ordered SrNi2Ge0.5Si0.5 in No. 164 by PET-OMat-S (machine-learned potential) => volume per atom 18.9 A^3/atom
ordered Hf0.5Ti0.5O2 in No. 109 by SevenNet-l3i5 (machine-learned potential) => ΔHf -3.26 eV/atom [observed: HfTiO4 (orthorhombic alpha-PbO2 type, disordered, Pbcn): formation enthalpy -2034 kJ/mol (powder, 298 K, oxide-melt solution calorimetry with tabulated oxide enthalpies)]
β-TaNO, (110) facet, 3.5 Å film by GGA-PBEsol => γ_surf 1.46 J/m^2
La5As4Bi in No. 139, (110) facet, 9.3 Å film by HSE12s (remark: doubtful: the gap is so narrow that the bands may be crossed or inverted) => theoretical min. direct gap 0.064 eV
Al3Fe2Ru in No. 123, (110) facet, 8.2 Å film by HISS (remark: doubtful: the cells may be in different spin or electronic states, so their differences needn't come from the stated change) => work function 4.51 eV
Mg2CaS3 in No. 164, (11-20) facet, 9.4 Å film by revTPSS => theoretical min. direct gap 2.160 eV
GaKPo2 in No. 140, (101) facet, 8.2 Å film by MS1 => theoretical bandgap energy 1.18 eV
AlHf2N in No. 166 by optB88-vdW => DOS near EF (about ±0.4 eV) 0.348 states/eV per atom
HfMgO3 in No. 148, neutral Hf antisite on the Mg site (Hf_Mg), 40-atom cell, from the pure elements by r²SCAN+D3(BJ) => formation energy 2.53 eV
Nb6Ti2Zr in No. 12, (110) facet, 8.3 Å film by GGA-PBEsol => γ_surf 2.36 J/m^2
ordered Zr0.25Ti0.75Sb0.5P0.5 in No. 156, neutral Ti-site vacancy (V_Ti) (site 2 of 3), 32-atom cell, from the pure elements by GGA-PBEsol => formation energy 3.28 eV
spinel GeCu2O4, Cl atom occupying an O lattice site (Cl_O), 1 in 16 by HSE (remark: doubtful: it includes the strain energy of another functional's geometry) => substitutional energy 3.22 eV
RbGeSbBr6 in No. 149, neutral Rb self-interstitial (Rb_i), 27-atom cell by r²SCAN+D3(BJ)-ATM => net spin magnetic moment per cell 1 μ_B
ordered Mg0.5Zn0.25Cd0.25S in No. 8 by MS-B86bl => hole effective mass (harmonic mean over directions) 0.629 mₑ
SnCu4Sb in No. 216, As atom occupying a Sn lattice site (As_Sn), 1 in 4 by BEEF-vdW (remark: doubtful: it includes the strain energy of another functional's geometry) => substitutional energy 0.35 eV
Co3Ru3MoW in No. 187, Rh atom occupying a Ru lattice site (Rh_Ru), 1 in 9 by SG4 => DOS near EF (about ±0.4 eV) 0.913 states/eV per atom
V3Co7 in C2/m, (100) surface, 18.6 Å film by r²SCAN+rVV10 (remark: doubtful: the cells may be in different spin or electronic states, so their differences needn't come from the stated change) => γ_surf 3.35 J/m^2
Pb3O4 in No. 135, Mo atom occupying a Pb lattice site (Mo_Pb) (3-fold site), 1 in 12 by MS2 (remark: doubtful: it includes the strain energy of another functional's geometry) => substitutional energy -2.79 eV
ThSi2-type YSi2 in No. 141, K atom occupying an Y lattice site (K_Y), 25% K by LDA => DOS near EF (about ±0.4 eV) 0.367 states/eV per atom
Al4CuNi2Co in No. 99, neutral Al antisite on the Co site (Al_Co), 32-atom cell by GGA-PBEsol => mean outward displacement of first-shell atoms from the defect site 0.113 Å, maximum displacement of a host atom from its unrelaxed position 0.126 Å
ordered Mg0.75Cd0.25S in No. 215 by TM => volume per atom 23.0 A^3/atom
Pt5Cu2Ga in Pbam by PET-OMAD-S (machine-learned potential) => incompressibility 217 GPa
AgAu2 in No. 139, Pt atom occupying an Ag lattice site (Pt_Ag), 1 in 9 by r²SCAN (remark: doubtful) => DOS near EF (about ±0.4 eV) 0.238 states/eV per atom
Zr2Hf3CN4 in No. 107, (110) facet, 9.1 Å film by GGA-PBEsol => DOS near EF (about ±0.2 eV) 0.309 states/eV per atom